With DFT (PBEsol), we obtain for iron diboride (FeB2) (Pnma, #62) (-1% (010) biaxial strain) a lowest q = 0 optical phonon frequency ν_opt (minus sign if imaginary) of 255.1 cm-1.
Calculations on STO (SrTiO3) (R3m, #160) (+2.25% (11-20) biaxial strain) with DFT (PBE) (remark: doubtful: the cells may differ in a second way, such as a distortion that only some of them made, so their differences needn't come from the stated change) yield an E_strained − E_unstrained of 9.408 meV per atom.
Calculations on TiO2 (P42/nmc) with mBJ (remark: doubtful) yield a hole effective mass (harmonic mean over directions) of 1.545 m_e. When TiO2 (anatase, I41/amd) is measured, the hole mass is 0.8 m_e.
With DFT (PBE), we obtain for GeSnO3 (Pm-3m) (on the lattice of GeTiO3) a G_VRH of 102.4 GPa, a Young's modulus (Voigt–Reuss–Hill average) of 270.1 GPa, an elastic constant C11 of 460.6 GPa, an elastic constant C12 of 142.3 GPa and an elastic constant C44 of 75.68 GPa.
Calculations on ZnSiO3 (C2/m) (-0.8% biaxial strain in the (010) plane) with DFT (PBE) yield an atomic volume of 9.8 Å^3/atom. Measurements on unstrained ZnSiO3 (C2/c) find a volume of 11.05 Å³/atom (diffraction).
Calculations on BaCoSO (Cmcm, #63) with CHGNet 0.3.0 (machine-learned potential) yield an atomic volume of 20.2 Å^3/atom.
With DFT (PBE), we obtain for a nanosheet of MnGaAlS4 (with the lattice vectors of MnGaAlSe4) an average nearest-neighbour interatomic distance of 2.354 Å, a vertical height h between the lowest and highest atoms of 8.764 Å and an avg. 1NN shell distance (S site) of 2.406 Å.
With DFT (PBEsol), we obtain for cubic barium chloride (Fm-3m, #225) (uniaxial strain ε = +0.5% along [001]) an E_strained − E_unstrained of 0.057 meV per atom and an axial stress under uniaxial loading (tensile positive) of 0.223 GPa.
With DFT (PBEsol), we obtain for In2GaAlN4 (P2_1, #4) (sheared by +4.5% between the [100] and [010] axes) (remark: without LO-TO splitting) a highest optical phonon frequency at Γ of 697 cm-1.
With PET-OMAD-S (machine-learned potential), we obtain for WMoS6 (P4/mmm, #123) a lowest q = 0 optical phonon frequency ν_opt (minus sign if imaginary) of -44.98 cm-1.
Calculations on MgGeZn2O4 (P-42m, #111) with DFT (PBEsol) yield a hole effective mass (harmonic mean over directions) of 1.749 m_e.
Calculations on BaZrNi10 (P6/mmm, #191) (-1% (0001) biaxial strain) with DFT (PBE) yield a net magnetic moment μ of 0.26 μ_B/atom.